Simulation summary

Within r2SCAN+D3(BJ), hexagonal Eu<sub>4</sub>PdCuZn<sub>2</sub> in P-6m2 is found to have a volume per atom of 28 Å3/atom.
Within DFT-PBEsol, tetragonal LiLuO<sub>2</sub> in I4<sub>1</sub>/amd is found to have a volume per atom of 12 Å3/atom.
Within r2SCAN-L, tetragonal YBa<sub>2</sub>Ag<sub>3</sub>O<sub>6</sub> in P4/mmm (pressure: 16 GPa) is found to have a volume per atom of 15 Å3/atom.
orthorhombic AgTiSnS<sub>4</sub> in Imma (uniaxial strain ε = -2% along [001]) was studied in DFT-PBEsol, where its volume per atom equals 21 Å3/atom.
hexagonal La<sub>6</sub>InPb<sub>2</sub> in P-62m was studied in DFT-HSE06, where its volume per atom equals 35 Å3/atom.
tetragonal MnFe<sub>2</sub>Pt<sub>2</sub>Co<sub>5</sub> in P4mm was studied in PET-OMat-S (machine-learned potential), where its volume per atom equals 12 Å3/atom.
cubic Pt<sub>7</sub>Ag in Fm-3m was studied in DFT-PBEsol, where its volume per atom equals 15 Å3/atom.
tetragonal RbMg<sub>4</sub>Bi<sub>3</sub> in P4/mmm was studied in PET-OMAD-S+D3(BJ) (machine-learned potential), where its volume per atom equals 30 Å3/atom.
Ag2B2SSe3 in P1 (P1 order with 42% unlike pairs) was studied in DFT-PBEsol, where its volume per atom equals 18 Å3/atom.
Within DFT-PBEsol, cubic lead zirconium oxide in Pm-3m is found to have a volume per atom of 14 Å3/atom. As measured, PbZrO3 (Pbam) has a volume of 14.27 Å³/atom (100 K, diffraction).
monoclinic ordered Sr<sub>1.5</sub>Ca<sub>1.5</sub>Pb<sub>5</sub> in C2 was studied in PET-OMat-S (machine-learned potential), where its volume per atom equals 33 Å3/atom.
Within r2SCAN+SOC, rhombohedral Ba<sub>3</sub>SiS<sub>4</sub>O in R3m (pressure: 1.5 GPa) is found to have a volume per atom of 27 Å3/atom.
Within DFT-HSE06, orthorhombic ordered MgSb<sub>0.5</sub>As<sub>1.5</sub> in Cmc2<sub>1</sub> (pressure: 2 GPa) is found to have a volume per atom of 27 Å3/atom.
Sc2InAlN4 in P4mm was studied in DFT-HSE06, where its volume per atom equals 11 Å3/atom.
ilmenite-type magnesium metagermanate in R-3 (uniaxial strain ε = +1% along [0001]) was studied in DFT-PBEsol, where its volume per atom equals 10 Å3/atom. When unstrained MgGeO3 (R-3) is measured, the volume is 9.67 Å³/atom (diffraction).
Within DFT-HSE06, cubic UNi<sub>2</sub>Sn in Fm-3m is found to have a volume per atom of 17 Å3/atom. In experiments on UNi2Sn (Fm-3m), the volume is 17.05 Å³/atom (diffraction).
Within PET-MAD-S 1.6 (machine-learned potential), trigonal MgHg<sub>4</sub>Zn<sub>3</sub>Se<sub>8</sub> in P3m1 is found to have a volume per atom of 27 Å3/atom.
Within EAM (force field), CoNiPt2 in P-6m2 is found to have a volume per atom of 13 Å3/atom.
monoclinic Li<sub>2</sub>AlGaTe<sub>4</sub> in Pc was studied in DFT-r2SCAN, where its volume per atom equals 30 Å3/atom.
Within DFT-PBEsol, rhombohedral B<sub>5</sub>PAs<sub>3</sub>Sb in R3m ((0001) biaxial strain, ε = +1%) is found to have a volume per atom of 14 Å3/atom.
Within r2SCAN+rVV10, orthorhombic SnBrI in Pnma is found to have a volume per atom of 34 Å3/atom.
tetragonal HfMnPd<sub>6</sub> in P4/mmm was studied in DFT-PBEsol, where its volume per atom equals 15 Å3/atom.
Within r2SCAN+D3(BJ)-ATM, orthorhombic Sc<sub>4</sub>CSeS<sub>2</sub> in Fmmm is found to have a volume per atom of 17 Å3/atom.
Within r2SCAN+D3(BJ), triclinic C<sub>16</sub>H<sub>4</sub>Cl<sub>4</sub>N<sub>4</sub> in P-1 (pressure: 0.5 GPa) (remark: doubtful: the cell isn't fully relaxed) is found to have a volume per atom of 12 Å3/atom. In the lab, C16H4Cl4N4 (P-1) at ambient pressure shows a volume of 12.89 Å³/atom (296 K, diffraction).
Within r2SCAN+D3(BJ)+SOC, monoclinic C<sub>2</sub>H<sub>3</sub>AuClN in P2<sub>1</sub>/m (pressure: 2 GPa) is found to have a volume per atom of 12 Å3/atom.
Within HSE06+D3, monoclinic TeAsCl in C2/m is found to have a volume per atom of 27 Å3/atom.
tetragonal W<sub>2</sub>Mo<sub>5</sub> in I4/mmm was studied in HSE12s, where its volume per atom equals 15 Å3/atom.
orthorhombic Hf<sub>8</sub>MnCo<sub>2</sub>Ni in C222 was studied in DFT-PBE, where its volume per atom equals 18 Å3/atom.
Within DFT-r2SCAN, tetragonal NbRu<sub>5</sub>Al<sub>4</sub> in P4/mmm is found to have a volume per atom of 14 Å3/atom.
Within DFT-r2SCAN, Pb2RuTaO6 in P4/mmm (at 15 GPa) is found to have a volume per atom of 12 Å3/atom.
Within AM05, Sc2SSe2 in C2/m is found to have a volume per atom of 22 Å3/atom.
hexagonal Au<sub>6</sub>ZnGa in P-6m2 was studied in PET-OMAD-S (machine-learned potential), where its volume per atom equals 16 Å3/atom.